r2SCAN meta-GGA predicts that α-lanthanum(III) sulfide has a lattice constant a of 7.624 Å and a unit cell dimension c of 15.908 Å. In the lab, it shows a = 7.66, b = 4.22, c = 15.95 Å (diffraction, on the paper's own axes).
PBE+D3 gives B$_{4}$C (tetraboron carbide) [Cm, no. 8] a longitudinal sound velocity of 14.1 km s⁻¹, a transverse sound velocity v$_{t}$ of 8.86 km s⁻¹ and a Debye characteristic temperature of 1502 K. Experiment gives B4C (R-3m) a longitudinal speed of sound of 14.3 km/s and a transverse speed of sound of 8.7 km/s (typical polycrystalline ceramic, density 2.52 g/cm3). Experiment gives B4C (rhombohedral, R-3m) a Debye temperature of 1300 K.